r2SCAN gives GdCr₂Si₂ in #139 a maximum atomic magnetic moment μ_max of 7.08 μ_B, a μ_0M_s of 0.96 T, an absolute DOS spin polarization at EF of 25 % and an energetic preference for ferromagnetism over the lowest-lying alternative ordering of -229.3 meV per magnetic atom.
r²SCAN+U predicts that Ba₂GeMoO₆ in #225 has a maximum atomic magnetic moment μ_max of 1.11 μ_B, a μ_0M_s of 0.00 T and an energetic preference for ferromagnetism over the lowest-lying alternative ordering of -19 meV per magnetic atom.
r2SCAN gives EuRu2Sb2 in I4/mmm a maximum atomic magnetic moment μ_max of 6.87 μ_B, a μ_0M_s of 0.74 T, an absolute DOS spin polarization at EF of 33 % and an energetic preference for ferromagnetism over the lowest-lying alternative ordering of 2 meV per magnetic atom.
r2SCAN gives LuMoF₆ in #83 a maximum atomic magnetic moment μ_max of 1.71 μ_B, a μ_0M_s of 0.00 T and an energetic preference for ferromagnetism over the lowest-lying alternative ordering of -45 meV per magnetic atom.
r²SCAN+U predicts that CsCrVF6 in Imma has a maximum atomic magnetic moment μ_max of 2.50 μ_B, a μ_0M_s of 0.49 T, an absolute DOS spin polarization at EF of 100 % and an energetic preference for ferromagnetism over the lowest-lying alternative ordering of 5 meV per magnetic atom.
r²SCAN+U gives MnFeF5 in C2/c a maximum atomic magnetic moment μ_max of 4.13 μ_B, a μ_0M_s of 0.00 T and an energetic preference for ferromagnetism over the lowest-lying alternative ordering of -83 meV per magnetic atom.
r²SCAN+U predicts that K₂VF₅ in #123 has a maximum atomic magnetic moment μ_max of 1.51 μ_B, a μ_0M_s of 0.00 T and an energetic preference for ferromagnetism over the lowest-lying alternative ordering of -15 meV per magnetic atom.
r2SCAN predicts that BaFeO₃ in #160 has a maximum atomic magnetic moment μ_max of 3.61 μ_B and a μ_0M_s of 0.27 T. As measured, BaFeO3 (cubic perovskite, Pm-3m) has a saturation moment per atom of 0.7 μB (powder, in a saturating field, magnetisation).
r2SCAN gives ordered Ni₃Ga₀.₅Al₀.₅ in #123 a maximum atomic magnetic moment μ_max of 0.37 μ_B, a μ_0M_s of 0.24 T, an absolute DOS spin polarization at EF of 59 % and an energetic preference for ferromagnetism over the lowest-lying alternative ordering of 28 meV per magnetic atom.
r2SCAN gives Eu2HF3 in P21/m (remark: the magnetic order is undecided) a maximum atomic magnetic moment μ_max of 6.73 μ_B, a μ_0M_s of 1.85 T and an energetic preference for ferromagnetism over the lowest-lying alternative ordering of 0.0 meV per magnetic atom.
r²SCAN+U gives cobalt chromate in #82 a maximum atomic magnetic moment μ_max of 2.46 μ_B, a μ_0M_s of 0.00 T and an energetic preference for ferromagnetism over the lowest-lying alternative ordering of -8.4 meV per magnetic atom.
r²SCAN+U predicts that FeVO₃ in #148 has a maximum atomic magnetic moment μ_max of 3.87 μ_B, a μ_0M_s of 0.69 T and an energetic preference for ferromagnetism over the lowest-lying alternative ordering of -181.7 meV per magnetic atom. As measured, FeVO3 (phase not stated) has a saturation moment per atom of 0.03 μB (4.2 K, at 11 kG, weak net moment, vibrating coil magnetometer).
r2SCAN predicts that MnNiSb in #166 has a maximum atomic magnetic moment μ_max of 4.00 μ_B, a μ_0M_s of 0.95 T, an absolute DOS spin polarization at EF of 39 % and an energetic preference for ferromagnetism over the lowest-lying alternative ordering of 63 meV per magnetic atom. In experiments on MnNiSb (cubic, F-43m), the saturation magnetisation is 0.84 T (298 K). In experiments on MnNiSb (half-Heusler, F-43m), the ordered moment is 3.85 μB (for Mn, spin moment only, XMCD sum rules).
r2SCAN predicts that YCo₂ in #194 has a maximum atomic magnetic moment μ_max of 1.71 μ_B, a μ_0M_s of 0.62 T, an absolute DOS spin polarization at EF of 33 % and an energetic preference for ferromagnetism over the lowest-lying alternative ordering of 41 meV per magnetic atom. Experiment gives YCo2 (amorphous) a saturation moment per atom of 1.07 μB (per Co atom, extrapolated to 0 K).
r²SCAN+rVV10 predicts that Ba₂GdCl₇ in #14 (remark: the magnetic order is undecided) has a maximum atomic magnetic moment μ_max of 6.96 μ_B, a μ_0M_s of 0.29 T and an energetic preference for ferromagnetism over the lowest-lying alternative ordering of 0.0 meV per magnetic atom.
r²SCAN+U gives manganese(III) sulfate in #14 (remark: the magnetic order is undecided) a maximum atomic magnetic moment μ_max of 3.39 μ_B and a μ_0M_s of 0.45 T.
r2SCAN predicts that 6H-Ba₃FeRu₂O₉ has a maximum atomic magnetic moment μ_max of 3.77 μ_B, a μ_0M_s of 0.00 T, an absolute DOS spin polarization at EF of 0.0 % and an energetic preference for ferromagnetism over the lowest-lying alternative ordering of -15 meV per magnetic atom.
r2SCAN gives MnFeCoAs in I41/amd a maximum atomic magnetic moment μ_max of 3.81 μ_B, a μ_0M_s of 0.00 T, an absolute DOS spin polarization at EF of 0.0 % and an energetic preference for ferromagnetism over the lowest-lying alternative ordering of -32 meV per magnetic atom.
r²SCAN+U gives Fe3O5 in P-1 a maximum atomic magnetic moment μ_max of 3.96 μ_B, a μ_0M_s of 0.14 T, an absolute DOS spin polarization at EF of 21 % and an energetic preference for ferromagnetism over the lowest-lying alternative ordering of -153 meV per magnetic atom.
r²SCAN+rVV10 gives Mn3CoSi in Cmcm (remark: the magnetic order is undecided) a maximum atomic magnetic moment μ_max of 3.31 μ_B, a μ_0M_s of 0.36 T and an absolute DOS spin polarization at EF of 3 %.
r²SCAN+U predicts that monoclinic lanthanum nickel manganite has a maximum atomic magnetic moment μ_max of 2.73 μ_B, a μ_0M_s of 0.50 T and an energetic preference for ferromagnetism over the lowest-lying alternative ordering of 12.7 meV per magnetic atom. In the lab, it shows a saturation moment per atom of 0.425 μB (B-site ordered monoclinic double perovskite, ceramic, 10 K, SQUID-VSM magnetometry). In the lab, La2NiMnO6 (double perovskite) shows an ordered moment of 3 μB (ceramic, for Mn, neutron diffraction).
r²SCAN+rVV10 predicts that Mn5AsTe8 in P3m1 has a maximum atomic magnetic moment μ_max of 4.35 μ_B, a μ_0M_s of 0.00 T and an energetic preference for ferromagnetism over the lowest-lying alternative ordering of -145 meV per magnetic atom.
r2SCAN predicts that copper metaphosphate in #122 (remark: the magnetic order is undecided) has a maximum atomic magnetic moment μ_max of 0.74 μ_B, a μ_0M_s of 0.10 T and an energetic preference for ferromagnetism over the lowest-lying alternative ordering of 0.0 meV per magnetic atom.
r²SCAN+U predicts that Cs₂NiPdF₆ in #123 has a maximum atomic magnetic moment μ_max of 1.72 μ_B, a μ_0M_s of 0.00 T and an energetic preference for ferromagnetism over the lowest-lying alternative ordering of -166 meV per magnetic atom.
r²SCAN+rVV10 predicts that LaYbAs in #129 has a maximum atomic magnetic moment μ_max of 0.30 μ_B, a μ_0M_s of 0.19 T, an absolute DOS spin polarization at EF of 53 % and an energetic preference for ferromagnetism over the lowest-lying alternative ordering of 6 meV per magnetic atom.
r²SCAN+rVV10 gives KNiO₂ in #12 (remark: the magnetic order is undecided) a maximum atomic magnetic moment μ_max of 0.85 μ_B, a μ_0M_s of 0.25 T and an energetic preference for ferromagnetism over the lowest-lying alternative ordering of 0.0 meV per magnetic atom.
r2SCAN gives AgHfF₆ in #12 a maximum atomic magnetic moment μ_max of 0.65 μ_B.
r²SCAN+U gives rhombohedral BiFeO3 in R3c a maximum atomic magnetic moment μ_max of 3.89 μ_B, a μ_0M_s of 0.00 T and an energetic preference for ferromagnetism over the lowest-lying alternative ordering of -210 meV per magnetic atom. In the lab, BiFeO3 (R3c) shows an ordered moment of 4.11 μB (rhombohedrally distorted perovskite, single crystal, for Fe). In the lab, BiFeO3 (rhombohedral, R3c) shows a saturation magnetisation of 0.00616 T (film, weak ferromagnetism, from M-H loop).
r²SCAN+rVV10 gives EuGaF₅ in #4 (remark: the magnetic order is undecided) a maximum atomic magnetic moment μ_max of 6.81 μ_B, a μ_0M_s of 0.95 T and an energetic preference for ferromagnetism over the lowest-lying alternative ordering of 0.0 meV per magnetic atom.
r²SCAN+U+rVV10 gives LiMnRuBr₆ in #149 a maximum atomic magnetic moment μ_max of 4.56 μ_B, a μ_0M_s of 0.00 T and an energetic preference for ferromagnetism over the lowest-lying alternative ordering of -6.7 meV per magnetic atom.
HSE06 gives Na₂RuSbO₆ in #148 a maximum atomic magnetic moment μ_max of 1.56 μ_B, a μ_0M_s of 0.00 T and an energetic preference for ferromagnetism over the lowest-lying alternative ordering of -159 meV per magnetic atom.
PBE predicts that Eu₂SeF₂ in #164 has a maximum atomic magnetic moment μ_max of 6.68 μ_B, a μ_0M_s of 1.51 T and an energetic preference for ferromagnetism over the lowest-lying alternative ordering of 1 meV per magnetic atom.